r²SCAN gives Ca2Ga3 (100) (Fdd2) a surface energy of 0.85 J/m2.

r2SCAN+rVV10 gives LaI3 (Cmcm) a volume of 39.1 Å³/atom.

PBEsol predicts that C40 TiSi2 (P6222) has a bulk modulus of 155 GPa. Measurements on TiSi2 (Fddd) find a bulk modulus of 148.9 GPa (single crystal, Hill average of Nakamura's measured elastic constants).

HSEsol gives InTe (I4/mcm) a volume of 31.2 Å³/atom. In the lab, InTe (Fm-3m) shows a volume of 29.22 Å³/atom (diffraction).

r2SCAN+U predicts that the (100) surface of LiCrSi2O6 (C2/c) has a surface energy of 1.36 J/m2.

r2SCAN+rVV10 predicts that In2SiTe (I-42d) has a magnetic moment of 0.00 μB/atom.

r²SCAN gives ZnBeO2 (Pna21) a shear modulus of 88 GPa and a Young's modulus of 228 GPa.

r2SCAN+rVV10 predicts that FeNb4V3Se20 (10-1) (Pm) has a surface energy of 0.21 J/m2.

PBEsol gives CaLu2O4 (Pnma) a calculated least direct gap of 3.42 eV and a calculated band gap with spin-orbit coupling of 3.26 eV.

r²SCAN predicts that Pd13Al2 (-211) (P-1) has a work function of 5.06 eV.

r²SCAN gives In3Se2 (0001) (R-3m) an adsorption energy of whole H2O in r2SCAN of -0.37 eV.

r²SCAN gives ScMn4Al8 (101) (I4/mmm) a surface energy of 1.68 J/m2.

r²SCAN gives Mg8ScIr7F48 (R-3) (remark: the magnetic order is undecided) a largest atomic moment of 0.58 μB, a magnetisation of 0.12 T, a size of the spin polarisation at Fermi level of 100 % and a lead of parallel spins over the best other order of 0.0 meV per magnetic atom.

r²SCAN predicts that Y2Mo2O7 pyrochlore has a density of 5.91 g/cm³, an energy above competing phases of 53 meV/atom, a cohesive energy of 6.48 eV/atom and a states at Fermi level of 0.23 per eV per atom.

r²SCAN gives YAlC (P4/nmm) a shear modulus of 77 GPa and a Young's modulus of 186 GPa.

r²SCAN gives Ca3Cu4Sn4 (011) (Immm) a work function of 3.80 eV.